Simulation summary

We ran r2SCAN meta-GGA on rock salt TaC (Fm$\bar{3}$m, #225) (under an applied pressure of 5 GPa) (remark: without LO-TO splitting) and found that its highest-frequency Γ mode without LO–TO splitting is 557 cm^-1.
We ran DFT (PBEsol) on Al1 C1 Ti1 W1 (P6$_{3}$mc, #186) and found that its DOS near E$_{F}$ (about ±0.2 eV) is 0.417 states/eV per atom, its Hill-averaged shear modulus G$_{H}$ is 134.3 GPa, its polycrystalline Young's modulus (Hill) is 325.2 GPa, its elastic constant C$_{11}$ is 357.5 GPa, its elastic constant C$_{12}$ is 90.27 GPa and its elastic constant C$_{13}$ is 115.1 GPa.
Experimentally, unstrained AlAs (F-43m) has a volume of 22.67 Å³/atom (diffraction). When zinc-blende AlAs (F-43m) (-3% uniaxial strain along [110]) is calculated with DFT (PBEsol), the V/N is 22.5 Å³ per atom.
We ran PBEsol on HSE06 bands+SOC on wurtzite BeS (P6$_{3}$mc, #186) and found that its μ$_{h}$ (∥ c, 300 K) is 128.3 cm2/V·s.
As measured, K3Sb (P63/mmc) has a = 6.025, c = 10.693 Å (Na3As type) and a density of 2.35 g/cm³ (Na3As type). We ran r2SCAN meta-GGA on hexagonal K$_{3}$Sb and found that its lattice parameter along the a axis is 6.076 Å, its lattice constant c is 10.77 Å, its ρ$_{calc}$ is 2.305 g/cm³ and its nearest-neighbor distance averaged over all atoms is 3.546 Å.
When marcasite-type FeP$_{2}$ (Pnnm, #58) is calculated with DFT (PBEsol), the K$_{0}$ is 201 GPa.
When CdS (F-43m) is measured, the volume is 24.81 Å³/atom (diffraction). We ran DFT (PBE) on zinc-blende CdS (F-43m) and found that its V/N is 26.2 Å³ per atom.
As measured, unstrained BaS (Fm-3m) has a static permittivity of 11.3. We ran DFT (PBEsol) on rock-salt BaS (Fm-3m) (-0.8% biaxial strain in the (110) plane) and found that its total (electronic + ionic) dielectric constant is 14.3.
When B2 N1 P1 (P$\bar{4}$m2, #115) (-1.5% equibiaxial strain in (001)) is calculated with GFN1-xTB (tight binding), the directionally averaged hole effective mass (harmonic mean) is 0.431 m_0, the energy relative to the unstrained structure is 6.380 meV atom⁻¹ and the mean in-plane normal stress in the tension-positive convention is -7.966 GPa.
We ran r²SCAN+rVV10 on Cl6 Cs2 Na1 V1 (Fm$\bar{3}$m, #225) and found that its net magnetization is 0.20 μB/atom.
In experiments on BaRuO3 (Pm-3m), the saturation moment per atom is 0.16 μB (3C cubic perovskite). When cubic perovskite BaRuO$_{3}$ is calculated with DFT (PBEsol) (remark: doubtful), the net magnetization is 0.22 μB/atom.
Experiment gives TiAg (P4/mmm) a volume of 17.17 Å³/atom (diffraction). When γ-CuTi-type TiAg is calculated with DFT (PBE), the V/N is 17.5 Å³ per atom.
When Mg3Cd (P63/mmc) is calculated with DFT (PBEsol) (remark: doubtful: the k-mesh, or the interpolation on it, may be too coarse), the DOS near E$_{F}$ (about ±0.4 eV) is 0.320 states/eV per atom.
When unstrained BP (zincblende, F-43m) is measured, the electron mass is 0.67 m_e (300 K). When zinc-blende BP (F-43m) (+2.4% uniaxial strain along [001]) is calculated with DFT-LDA, the m$_{e}$* is 0.31 m_0.
Experimentally, unstrained Cu2 La1 (P6/mmm) has a volume of 20.76 Å³/atom (diffraction). We ran DFT-LDA on Cu2 La1 (P6/mmm, #191) (under uniaxial strain of +0.8% in the [0001] direction) and found that its V/N is 19.3 Å³ per atom.
As measured, NaRhO2 (R-3m) has a band gap of 1.8 eV (298 K, UV-vis diffuse reflectance). When O3-NaRhO2 (R-3m) is calculated with DFT (PBEsol), the calculated E$_{g}$^dir is 1.366 eV.